First-principles data

Q: What does HSE06 give for Ba2SrI6 (space group P-6)?
A: The calculated band gap is 4.0 eV.

Q: What does HSE06 give for Na15Lu15Cd2O32 (space group C2)?
A: The calculated band gap is 4.7 eV.

Task: estimate the HSE06 result for spinel HgAl2S4.
Answer: calculated band gap 2.4 eV

Q: What does DD-RSH-CAM with spin-orbit coupling give for CaAl2Se4 (space group I422)?
A: The calculated band gap is 4.3 eV.

Task: estimate the HSE06 result for KTaTe3 (space group Cmc21).
Answer: calculated band gap 0.0 eV

Q: What does HSE06 give for Li2O2 (space group P21/c)?
A: The calculated band gap is 5.1 eV.
When Li2O2 (P63/mmc) is measured, the optical gap is 3.0 eV (powder, 295 K, UV/Vis diffuse reflectance).

Q: What does HSE06 give for Mg2TiO4 (space group Imma)?
A: The calculated band gap is 5.2 eV.

Q: What does PBE give for RbEuCl3 (space group Pnma)?
A: The calculated band gap is 0.8 eV.